Simulation summary

HSE06 gives akimotoite (magnesium metasilicate) a V/N of 9 Å³/atom. In experiments on MgSiO3 (R-3), the volume is 8.75 Å³/atom (diffraction).
PET-OMat-S (machine-learned potential) predicts that ordered Sc2Rh4ZnAl0.5Ga0.5 (I4/mmm, No. 139) has a V/N of 15 Å³/atom.
PET-OMAD-S (machine-learned potential) predicts that LiNbN2 (R-3m, No. 166) has a V/N of 12 Å³/atom.
PET-OMAD-S (machine-learned potential) predicts that Hg2PbBi5 (Cm, No. 8) (ε_biax = +1.6% in the (010) plane) has a V/N of 29 Å³/atom.
revTPSS predicts that K2LaYO4 (P2/m, No. 10) has a V/N of 17 Å³/atom.
SevenNet-l3i5 (machine-learned potential) predicts that Zr2TiCrN4 (Imma, No. 74) has a V/N of 11 Å³/atom.
r²SCAN predicts that Rb2MnF6 (P63mc) (spins alternating (0001) planes) has a V/N of 16 Å³/atom. As measured, Rb2MnF6 (P63mc) has a volume of 15.67 Å³/atom (diffraction).
LDA gives Fe2Pd3Ni3 (Pmmm, No. 47) (ε_biax = -2% in the (001) plane) a V/N of 12 Å³/atom.